DFT results

With r2SCAN meta-GGA, we obtain for Ti3Mn2NiSb3 in No. 44 a largest site-resolved magnetic moment of 2.76 μB, a μ_0M of 0.20 T, a spin polarization ratio at the Fermi energy (absolute value) of 72 % and a min(E_non-FM) − E_FM of 39 meV per magnetic atom.

With r²SCAN+U, we obtain for MgMn(CO3)2 in No. 148 a largest site-resolved magnetic moment of 4.32 μB, a μ_0M of 0.00 T and a min(E_non-FM) − E_FM of -1 meV per magnetic atom.

Calculations on Lu5Mo2O12 in No. 5 with r²SCAN+U yield a largest site-resolved magnetic moment of 0.64 μB, a μ_0M of 0.05 T and a min(E_non-FM) − E_FM of 92 meV per magnetic atom.

Calculations on Fe3InO6 in No. 206 with r²SCAN+U yield a largest site-resolved magnetic moment of 3.96 μB, a μ_0M of 0.00 T and a min(E_non-FM) − E_FM of -107 meV per magnetic atom.

With r2SCAN meta-GGA, we obtain for Mn3Ni2Cu in No. 164 a largest site-resolved magnetic moment of 3.73 μB, a μ_0M of 2.01 T, a spin polarization ratio at the Fermi energy (absolute value) of 35 % and a min(E_non-FM) − E_FM of 16.7 meV per magnetic atom.

Calculations on ZnNiMnF6 in No. 102 with r²SCAN+U yield a largest site-resolved magnetic moment of 4.25 μB, a μ_0M of 0.33 T and a min(E_non-FM) − E_FM of -13 meV per magnetic atom.

Calculations on Ta2VCo20B6 in No. 225 with r2SCAN meta-GGA yield a largest site-resolved magnetic moment of 1.49 μB, a μ_0M of 0.90 T and a spin polarization ratio at the Fermi energy (absolute value) of 57 %.

With r2SCAN meta-GGA, we obtain for MnNiAl2 in I4/mmm a largest site-resolved magnetic moment of 3.03 μB, a μ_0M of 0.00 T and a spin polarization ratio at the Fermi energy (absolute value) of 0.00 %. In the lab, Ni0.5Mn0.5Al (alloy, Pm-3m) shows a saturation moment per atom of 0.385 μB (4 K, vibrating sample magnetometry).